Within PBEsol, MnFe₂Al₃ (space group P4/mmm) is found to have an energy of formation of -0.31 eV per atom.

W2S5O (space group C2/m) was studied in PBEsol, where its energy of formation equals -0.41 eV per atom.

LiRhS2 (space group P-3m1) was studied in r2SCAN+D3(BJ), where its energy of formation equals -1.06 eV per atom.

CsRbLi3Br5 (space group Cm) was studied in WC, where its energy of formation equals -1.88 eV per atom.

LiHf₂N₃ (space group P3̄m1) was studied in LDA (remark: doubtful: it includes the strain energy of another functional's geometry), where its energy of formation equals -2.10 eV per atom.

Within PBEsol, ordered Ga₀.₂₅Al₀.₇₅N (space group R3̄m) is found to have an energy of formation of -1.07 eV per atom.

Within MACE-MPA-0 (machine-learned potential), MnNi₄ (space group Immm) is found to have an energy of formation of -0.03 eV per atom.

Ti4Si3Ge (space group Cm) was studied in r2SCAN+SOC (remark: doubtful: it includes the strain energy of another functional's geometry), where its energy of formation equals -0.75 eV per atom.

Within SCAN, ordered PtGe₀.₅Si₀.₅ (space group Pmn2₁) is found to have an energy of formation of -0.72 eV per atom.

Within r2SCAN, PbCd2S2Se (space group Cmc21) is found to have an energy of formation of -0.69 eV per atom.

ordered KMgSb₀.₅P₀.₅ (space group P4mm) (SL with (m, n) = (1, 1)) was studied in AM05, where its energy of formation equals -0.61 eV per atom.

NiCuS2 (space group P-4m2) was studied in LDA, where its energy of formation equals -0.27 eV per atom.

LaInS₃ (space group Pnma) was studied in r2SCAN, where its energy of formation equals -1.66 eV per atom.

Mo₂Al₂C (space group P6₃/mmc) was studied in r2SCAN, where its energy of formation equals -0.16 eV per atom.

Nb₃Cr (space group Immm) was studied in HSE06, where its energy of formation equals 0.30 eV per atom.

Within rVV10+SOC, MgIrCuGa (space group F4̄3m) is found to have an energy of formation of -0.24 eV per atom.

TlGaCl₃F₃ (space group P1) was studied in BLYP, where its energy of formation equals -1.50 eV per atom.

Nb₃Pd₂ (space group I4/mmm) was studied in TPSS (remark: doubtful: it includes the strain energy of another functional's geometry), where its energy of formation equals -0.24 eV per atom.

Cd2STe (space group I41/amd) was studied in MACE-MPA-0 (machine-learned potential), where its energy of formation equals -0.37 eV per atom.

Pb₃Zn₂Te₅ (space group I4̄m2) was studied in r2SCAN+rVV10, where its energy of formation equals -0.26 eV per atom.

Within revTPSS, RbInBr₆ (space group P1) (remark: doubtful: it includes the strain energy of another functional's geometry) is found to have an energy of formation of -0.98 eV per atom.

Within PBEsol, CaMgGe (space group P4/nmm) is found to have an energy of formation of -0.57 eV per atom.

Within r2SCAN, Li₅AuO₂Te (space group P4/mmm) is found to have an energy of formation of -1.40 eV per atom.

Within r2SCAN, ordered In₀.₁₂₅Ga₀.₈₇₅Sb (space group F4̄3m) is found to have an energy of formation of -0.21 eV per atom.

Within PBEsol, K₂PtF₆ (space group Fm3̄m) is found to have an energy of formation of -2.15 eV per atom. As measured, K2PtF6 (P-3m1) has a formation enthalpy of -2055 kJ/mol (at 298 K, by solution calorimetry).

Co₃Nb₂O₈ (space group P1̄) was studied in BEEF-vdW (remark: doubtful: it includes the strain energy of another functional's geometry), where its energy of formation equals -1.81 eV per atom.

Within LDA, ZrTiAs2 (space group P-6m2) (remark: doubtful: it includes the strain energy of another functional's geometry) is found to have an energy of formation of -1.11 eV per atom.

Within LDA, Ta₂BeNb₃ (space group R3̄m) (remark: doubtful: it includes the strain energy of another functional's geometry) is found to have an energy of formation of 0.18 eV per atom.

Within PBEsol, ordered Mg₀.₂₅Hg₀.₇₅O (space group P4̄m2) is found to have an energy of formation of -0.83 eV per atom.

Within rMS-RPBEl, CoRh₂Au (space group I4̄m2) (remark: doubtful: it includes the strain energy of another functional's geometry) is found to have an energy of formation of 0.17 eV per atom.

CsZnSbBr₆ (space group P312) was studied in PBEsol, where its energy of formation equals -1.09 eV per atom.

ScAlPAs (space group P3m1) was studied in r2SCAN+rVV10+SOC (remark: doubtful: it includes the strain energy of another functional's geometry), where its energy of formation equals -0.82 eV per atom.